Calculated properties

NiCuIn$_4$ in P4/mmm, at 6 GPa by PET-MAD-S 1.6 (machine-learned potential) -> minimum optical phonon frequency ω$_{min}$ at the Γ point (imaginary modes negative) 82.60 cm^-1
NbPt$_3$ in P4/mmm by DFT (PBEsol) -> minimum optical phonon frequency ω$_{min}$ at the Γ point (imaginary modes negative) 84.91 cm^-1, 300 K lattice-scattering resistivity in the basal plane 8.351 micro-ohm cm, c-axis ρ$_e$-ph at 300 K 23.49 micro-ohm cm, electron-phonon coupling strength λ 0.467, mean free path of electrons at 300 K 6.845 nm
BeCd$_3$TeS$_3$ in R3m, at the lattice parameters of BeHg$_3$TeS$_3$ by DFT (r2SCAN) -> minimum optical phonon frequency ω$_{min}$ at the Γ point (imaginary modes negative) 47.72 cm^-1
monoclinic WO$_3$ in P2$_1$/c, under uniaxial strain of +2% in the [010] direction by DFT (r2SCAN) (remark: doubtful: the cells may differ in a second way, such as a distortion that only some of them made, so their differences needn't come from the stated change) -> minimum optical phonon frequency ω$_{min}$ at the Γ point (imaginary modes negative) 45.46 cm^-1
KCdI$_2$Br in P4/mmm by DFT (LDA) -> minimum optical phonon frequency ω$_{min}$ at the Γ point (imaginary modes negative) -47.14 cm^-1
ZrScRh10 in C2/m by DFT (r2SCAN) -> minimum optical phonon frequency ω$_{min}$ at the Γ point (imaginary modes negative) 90.73 cm^-1
tetragonal CaMoSe₄ in #88 by DFT (r2SCAN) -> minimum optical phonon frequency ω$_{min}$ at the Γ point (imaginary modes negative) 18.14 cm^-1
Fe$_6$SnGe in P4/mmm, at the lattice parameters of Fe$_6$GaGe by DFT (r2SCAN) -> minimum optical phonon frequency ω$_{min}$ at the Γ point (imaginary modes negative) 150.1 cm^-1
In$_3$Ga$_2$AsSb$_4$ in R3m, -2.25% [0001] uniaxial strain, lateral dimensions fixed by DFT (r2SCAN) -> minimum optical phonon frequency ω$_{min}$ at the Γ point (imaginary modes negative) 26.78 cm^-1
Cd$_3$Hg$_2$S$_4$Se in R3m by hybrid DFT (HSE06) -> minimum optical phonon frequency ω$_{min}$ at the Γ point (imaginary modes negative) 23.61 cm^-1
Y$_2$CuAu in Fm-3m by DFT (r2SCAN) -> minimum optical phonon frequency ω$_{min}$ at the Γ point (imaginary modes negative) 56.19 cm^-1
Ba3RhO6 in C2/m by DFT (PBEsol) (remark: not the ground state) -> minimum optical phonon frequency ω$_{min}$ at the Γ point (imaginary modes negative) 69.69 cm^-1
HfTiSi$_2$S$_8$ in I-4m2 by DFT (r2SCAN) -> minimum optical phonon frequency ω$_{min}$ at the Γ point (imaginary modes negative) -49.00 cm^-1
ScMn$_2$Si$_2$ in I4/mmm, at the lattice parameters of ErMn$_2$Si$_2$ by DFT (r2SCAN) (remark: doubtful) -> minimum optical phonon frequency ω$_{min}$ at the Γ point (imaginary modes negative) 170.6 cm^-1
MgZn$_3$Se$_2$Te$_2$ in P3m1 by hybrid DFT (HSE06) -> minimum optical phonon frequency ω$_{min}$ at the Γ point (imaginary modes negative) 32.11 cm^-1
Ni$_2$Ag$_3$ in R-3m, at the lattice parameters of Pt$_2$Ag$_3$ by EAM (force field) -> minimum optical phonon frequency ω$_{min}$ at the Γ point (imaginary modes negative) 35.99 cm^-1
LaYCuZn in F-43m by DFT (r2SCAN) -> minimum optical phonon frequency ω$_{min}$ at the Γ point (imaginary modes negative) 72.56 cm^-1
Al$_3$InP$_3$As in Pmm2 by DFT (r2SCAN) -> minimum optical phonon frequency ω$_{min}$ at the Γ point (imaginary modes negative) 78.80 cm^-1, ⟨ε$_∞$⟩ 8.055, isotropically averaged refractive index n(λ → ∞) 2.838
Ga4PAs2Sb in R3m by PET-OMat-S (machine-learned potential) -> minimum optical phonon frequency ω$_{min}$ at the Γ point (imaginary modes negative) 41.20 cm^-1, average κ$_L$ at 300 K 14.86 W/(m·K), basal-plane (⊥ c) lattice thermal conductivity at T = 300 K 17.03 W/(m·K), c-axis lattice thermal conductivity at 300 K 10.51 W/(m·K), κ$_l$,avg (300 K, no isotope scattering) 15.14 W/(m·K)
InAl$_3$N$_4$ in R3m by r²SCAN+D3(BJ) -> minimum optical phonon frequency ω$_{min}$ at the Γ point (imaginary modes negative) 93.19 cm^-1, ⟨ε$_∞$⟩ 4.913, isotropically averaged refractive index n(λ → ∞) 2.216
CaIr$_2$SiGe in I4mm by N12 -> minimum optical phonon frequency ω$_{min}$ at the Γ point (imaginary modes negative) 123.9 cm^-1
Ga3InAs2Sb2 in Pmm2 by PET-OMAD-S (machine-learned potential) -> minimum optical phonon frequency ω$_{min}$ at the Γ point (imaginary modes negative) 42.49 cm^-1
Cs$_2$KCo$_3$Se$_6$ in C2/m, ε$_{biax}$ = -2.4% in the (100) plane by hybrid DFT (HSE06) -> minimum optical phonon frequency ω$_{min}$ at the Γ point (imaginary modes negative) 57.36 cm^-1
wurtzite BeO, at 2 GPa by DFT (r2SCAN) -> minimum optical phonon frequency ω$_{min}$ at the Γ point (imaginary modes negative) 338.9 cm^-1, average κ$_L$ at 300 K 376.6 W/(m·K), basal-plane (⊥ c) lattice thermal conductivity at T = 300 K 378.1 W/(m·K), c-axis lattice thermal conductivity at 300 K 373.6 W/(m·K), κ$_l$,avg (300 K, no isotope scattering) 385.5 W/(m·K); vs experiment: BeO (P63mc) at ambient pressure: thermal conductivity = 370 W/(m K) (300 K); BeO (bromellite, P63mc) at ambient pressure: thermal conductivity = 370 W/(m K) (in the basal plane)